Calculated properties

| Compound | Symmetry | System | Method | Remark | Theoretical band-gap energy [eV] | experiment |
|---|---|---|---|---|---|---|
| tetragonal LuPdSc | #141 | - | r²SCAN | - | 0.00 | - |
| tetragonal MoO₈Pb₂W | #82 | - | G0W0 with spin-orbit coupling | - | 4.35 | - |
| orthorhombic NaNbO₄Rb₂ | #59 | - | HSE | - | 5.14 | - |
| triclinic Ba₄KMg₄Na₇O₃₂P₈ | #1 | - | HSE | - | 6.95 | - |
| trigonal Cl₆Mg₂Sr | #162 | - | HSE | - | 6.83 | - |
| tetragonal Ba₈O₁₅ | #107 | - | DD-RSH-CAM with spin-orbit coupling | - | 5.61 | - |
| triclinic B₄BiO₁₂Sc₂Y | #1 | - | HSEsol | - | 5.45 | - |
| Sr8ZnIn14GeSe16S16 | Pm | - | HSEsol | - | 2.51 | - |
| wurtzite AlAs | - | - | HSE06+D3 | - | 2.38 | AlAs (cubic, F-43m): band gap = 2.16 eV (indirect) |
| orthorhombic Al₇Cr₇NaO₄₈Sb₈Te | #35 | - | r2SCAN+U | - | 0.45 | - |
| LaBiAl2O6 | R3 | - | HSEsol | - | 4.60 | - |
| Sr4Bi6O13 | Amm2 | no spin | HSE | - | 3.17 | - |
| Fe4B6O13 | I-42m | - | r2SCAN+U+rVV10 | - | 2.65 | - |
| NP-LaPdSn | - | - | r²SCAN | - | 0.00 | - |
| orthorhombic Ho₂Te₅ | #63 | - | r2SCAN+rVV10 | 4f levels left out | 0.00 | - |
| orthorhombic F₁₁Pb₃Ta | #63 | - | HSE | - | 6.44 | - |
| monoclinic S₁₂Te₂W₇ | #8 | - | vdW-DF3-opt2 | - | 0.99 | - |
| rhombohedral BaFGd₆O₁₃Sc₇ | #146 | - | HSE | - | 0.76 | - |
| orthorhombic N₄Re₂Zn | #57 | - | HSE | - | 0.91 | - |
| Ag2BeSiSe2S2 | Pc | - | DD-r2SCANH with spin-orbit coupling | - | 3.36 | - |
| pyrochlore O₇Pt₂Y₂ | - | - | HSE | - | 3.17 | - |
| rhombohedral Al₉Si₈Te₈ | #166 | - | r²SCAN | - | 0.00 | - |
| cubic AlBO₄Rb₂ | #216 | - | GW (G₀W₀@r2SCAN) | - | 7.81 | - |
| orthorhombic CdLi₂S₄Sn | #31 | - | HSE | - | 3.07 | band gap = 3.26 eV (powder, diffuse reflectance) |